Simulation summary

According to PBEsol, InTaO4 (space group C2/m) (remark: without LO-TO splitting) has a highest optical phonon frequency at Γ of 896 cm⁻¹. As measured, InTaO4 (P2/c) has a highest zone-centre phonon of 829 cm⁻¹ (powder, Raman scattering).
At the MS-PBEl level, Co₂WAl (space group No. 123) shows a formation energy per atom of -0.30 eV atom⁻¹.
At the HSE06+D3(BJ) level, In₂SnSi₃O₁₁ (space group No. 1) shows a lowest optical phonon frequency at Γ (imaginary shown as negative) of 83.64 cm⁻¹.
According to revM06, ordered Al₀.₅In₀.₅N (space group No. 115) (remark: doubtful: it includes the strain energy of another functional's geometry) has an enthalpy of mixing ΔH_mix from the F4̄3m end members AlN and InN of 66.11 meV per atom.
At the LDA level, Ta₂NbRu (space group No. 123) (-0.75% isotropic strain within the (100) plane) shows a density of states within about 0.2 eV of the Fermi energy of 0.507 states/eV per atom, an average Fermi velocity of 5.689 10⁵ m/s, a strain-induced change in total energy of 2.065 meV per atom and an average in-plane stress (tensile positive) of -2.766 GPa.
According to PBEsol, SrH₂SnO₂BrCl (space group No. 8) has a bulk modulus B of 28 GPa.
According to BEEF-vdW, Li3SbSe3S (space group Cm) has a formation energy per atom of -0.85 eV atom⁻¹.
According to PBEsol, La₂O₂Se (space group No. 164) (under an applied pressure of 0.5 GPa) has a V/N of 20.0 Å³/atom. In the lab, La2O2Se (P-3m1) at ambient pressure shows a volume of 20.44 Å³/atom (diffraction).
According to GLLB-SC, ordered BeSn₀.₅Si₀.₅P₂ (space group No. 82) has a conduction-band effective mass of 0.33 m_0.
At the PBEsol level, HfTi2C3 (space group P-3m1) shows a lattice parameter a of 3.678 Å, a cell length c of 13.09 Å, a density ρ of 6.719 g cm⁻³, an avg. NN distance r_NN of 2.106 Å, a minimum first-shell distance around Ti of 2.095 Å and a maximum distance from Ti to its first-shell neighbors of 2.209 Å.
At the PBEsol level, Si₆CSn₂Ge₃ (space group No. 5) (+1.6% isotropic strain within the (001) plane) shows a lowest optical phonon frequency at Γ (imaginary shown as negative) of 69.95 cm⁻¹.
At the PBEsol level, Eu₂PdCuP₂ (space group No. 187) (in the Ca₂PdCuP₂ lattice) shows an avg. NN distance r_NN of 2.565 Å and a mean Eu-site bond distance (CN = 12) of 3.072 Å.
According to PBEsol, Ga2AlBi3 (space group Pmm2) has a θ_D from the mean sound velocity of 181.7 K.
According to LDA, hexagonal close-packed Pt (remark: doubtful) has a density of states within about 0.2 eV of the Fermi energy of 1.803 states/eV per atom.
At the PBEsol level, HfWGe2Si2 (space group P4mm) shows a density of states within about 0.2 eV of the Fermi energy of 0.287 states/eV per atom, a shear modulus (VRH average) of 127.8 GPa, an isotropic Young's modulus in the Voigt–Reuss–Hill (VRH) scheme of 304.9 GPa, a C11 of 279.4 GPa, a C12 of 115.8 GPa and a C13 of 98.82 GPa.
At the HSE06+D3(BJ) level, Tl₃Ga₃SeS₂Te₃ (space group No. 1) shows a calculated band gap of 0.75 eV.
According to WC, CaCu₂Ga₃ (space group No. 191) has a calculated band gap of 0.00 eV.
According to PBEsol, ZrTaSi (space group No. 139) has a V/N of 17.7 Å³/atom.
At the HSE06 level, Nb4B2SnS (space group P-6m2) shows a density of states within about 0.2 eV of the Fermi energy of 0.316 states/eV per atom.
At the r²SCAN+D4 level, CuO (space group No. 131) shows a V/N of 10.6 Å³/atom. When CuO (C2/c) is measured, the volume is 10.13 Å³/atom (diffraction).
At the HSE06 level, ordered Ge₀.₃₇₅Sn₀.₆₂₅ (space group No. 215) (remark: doubtful: it includes the strain energy of another functional's geometry) shows a formation energy per atom of 0.04 eV atom⁻¹.
At the r²SCAN+D4 level, zinc-blende CdS (space group F-43m) shows a ⟨ε_∞⟩ of 5.497, a n_∞ (orientational average) of 2.345 and a n_e − n_o of 0.000. Experiment gives it an electronic permittivity of 5.27 (zincblende) and a refractive index of 2.5 (hawleyite, at 589 nm). Experiment gives CdS (P63mc) a size of the birefringence of 0.023 (cadmium yellow pigment).
According to SevenNet-0 (machine-learned potential), Ca₂MgNAs (space group No. 123) has a C44 of 42.90 GPa, a Hill-averaged Poisson ratio of 0.265, a longitudinal acoustic velocity (polycrystalline average) of 6.168 km s⁻¹, a v_t (polycrystal) of 3.487 km s⁻¹ and a θ_D from the mean sound velocity of 428.5 K.
According to PBEsol, Ni₂PbO₄ (space group No. 227) (remark: doubtful) has a V/N of 11.6 Å³/atom.
According to r²SCANh, Cu₂CoIrS₄ (space group No. 6) (remark: doubtful) has an enthalpy of mixing ΔH_mix from the P21/m end members CuIrS₂ and CuCoS₂ of 10.16 meV per atom.
According to rVV10, BiSb₃STe₅ (space group No. 6) (+1.2% [001] uniaxial strain) has a V/N of 33.4 Å³/atom.
According to r²SCAN, V10AgAu (space group C2/m) has a bulk modulus B of 191 GPa.
According to DD-RSH-CAM, ordered Cs₁.₅Rb₀.₅N₃Cl (space group No. 75) has a calculated band gap of 7.26 eV.
At the SCAN level, Sr₂ZrAlO₆ (space group No. 225) shows a V/N of 12.4 Å³/atom.
According to MGGAC, BaCoS₂O₈ (space group No. 12) has a net magnetization of 0.25 μB per atom.
At the rSCAN level, L12 Pt₃Cu (space group No. 221) shows a formation energy per atom of -0.13 eV atom⁻¹.
According to r²SCAN+D3(BJ), ordered Sn₀.₂₅Ge₀.₇₅O₂ (space group No. 71) has a calculated band gap of 2.09 eV.